Simulation summary

ScCu2Al3 (P6/mmm, No. 191)
functional: r2SCAN
E_f: -0.4 eV/atom

Fr2ZnCdAs2 (P-6m2, No. 187), superlattice, 1/1 stacking
functional: vdW-DF-cx
volume: 33 A^3/atom

Mn2PtNi3 (P4/mmm, No. 123)
functional: r2SCAN
DOS near E_F (about ±0.4 eV): 0.805 states/eV per atom
spin polarization ratio near the Fermi energy: -46.22 %
maximum spin magnetic moment on a single atom: 3.642 μB

HfTiBr6 (P-31m, No. 162)
functional: r²SCAN+D3(BJ)
volume: 29 A^3/atom

Mn2NiPdAl4 (Pmmm, No. 47), superlattice, 1/1 stacking
functional: BEEF-vdW
DOS near E_F (about ±0.4 eV): 0.484 states/eV per atom
spin polarization ratio near the Fermi energy: -22.96 %
maximum spin magnetic moment on a single atom: 2.368 μB

RuO2 (P42/mnm)
functional: PET-OMat-S (machine-learned potential)
compression modulus: 258 GPa
experiment: bulk modulus 270 GPa (single crystal, high-pressure single-crystal X-ray diffraction)

CoAg2NiAl4 (Pmmm, No. 47)
functional: PBEsol
E_f: -0.4 eV/atom

Ti4AlGaO2 (P-6m2, No. 187), superlattice, 1/1 stacking
functional: BEEF-vdW
E_f: -1.5 eV/atom

TaRh2Ni (Amm2, No. 38)
functional: PBEsol
E_f: -0.5 eV/atom

Er2Ir3Ga (R-3m, No. 166)
functional: r2SCAN
DOS near E_F (about ±0.4 eV): 0.940 states/eV per atom
spin polarization ratio near the Fermi energy: -38.89 %
maximum spin magnetic moment on a single atom: 2.967 μB

FeCo2Ir2ZnGa2 (P4/mmm, No. 123), superlattice, 2/2 stacking
functional: LDA
compression modulus: 246 GPa

NaLiB2C2 (P-3m1, No. 164), superlattice, 1/1 stacking
functional: SevenNet-l3i5 (machine-learned potential)
volume: 9 A^3/atom

Ti4Fe3Ir (P4/mmm, No. 123)
functional: LDA
transverse sound velocity v_t of the polycrystalline aggregate: 2.972 km s⁻¹
Debye temperature Θ_D from the average sound velocity: 427.3 K

CuAgP2N4 (P222_1, No. 17), superlattice, 2/2 stacking
functional: r2SCAN
volume: 10 A^3/atom

TaVIr2 (P4/mmm, No. 123), superlattice, 4/4 stacking
functional: r2SCAN
E_f: -0.6 eV/atom

rock-salt PbSe (Fm-3m)
functional: r2SCAN
compression modulus: 52 GPa
experiment: bulk modulus 54 GPa (clausthalite)